Computed values

Calculations on Ni in Im-3m with SevenNet-l3i5 (machine-learned potential) yield a V/N of 10.9 Å³/atom. When Ni (Fm-3m) is measured, the volume is 10.94 Å³/atom (diffraction). Calculations on MgSe (magnesium selenide) in P6₃/mmc with rev-vdW-DF2 yield a V/N of 24.7 Å³/atom. Calculations on Y5TiZn6 in Immm with DFT (PBEsol) yield a V/N of 20.5 Å³/atom. With DFT (r2SCAN), we obtain for CaCu₄P₂ in Cmmm a V/N of 14.3 Å³/atom. Calculations on PtCu in Cmmm with PET-OMat-S (machine-learned potential) yield a V/N of 13.8 Å³/atom. With SevenNet-l3i5 (machine-learned potential), we obtain for CaCu in P63/mmc a V/N of 27.3 Å³/atom. With DFT (r2SCAN), we obtain for CaCoPdGe₂ in I-4m2 a V/N of 17.6 Å³/atom. With r2SCAN+rVV10, we obtain for Ti₂NbSiGe₅ in C2 (P = 2 GPa) a V/N of 15.3 Å³/atom. Calculations on Sc₂S₃ (scandium(III) sulfide) in Fddd ((001) plane strained biaxially by +2.4%) with SevenNet-l3i5 (machine-learned potential) yield a V/N of 22.3 Å³/atom. With r2SCAN+D3(BJ), we obtain for 1T-titanium diselenide a V/N of 21.8 Å³/atom. Measurements on TiSe2 (P-3m1) find a volume of 21.60 Å³/atom (diffraction). With HSE12, we obtain for LiNbIrTl in F-43m a V/N of 15.9 Å³/atom. Calculations on Sn5S2SeTe2 in R-3m (at 4 GPa) with DFT (r2SCAN) yield a V/N of 26.1 Å³/atom.